{"formula": "NbB2", "sg": "C2/m", "xc": "DFT-r2SCAN", "mean atomic volume [Å^3/atom]": 9.7}
{"formula": "Sr3BiN", "sg": "Pm-3m", "xc": "DFT-HSE06", "computed bandgap energy [eV]": 0.92, "experimental value": "band gap 0.89 eV (powder, diffuse reflectance)"}
{"formula": "Cu2WO4", "sg": "Cmc21", "xc": "r2SCAN+U", "calculated density [g/cm^3]": 6.80, "energy relative to competing phases [meV atom⁻¹]": 22}
{"formula": "TiGeTe", "sg": "P4/nmm", "case": "(001) surface", "xc": "DFT-r2SCAN", "γ_surf [J/m2]": 0.07}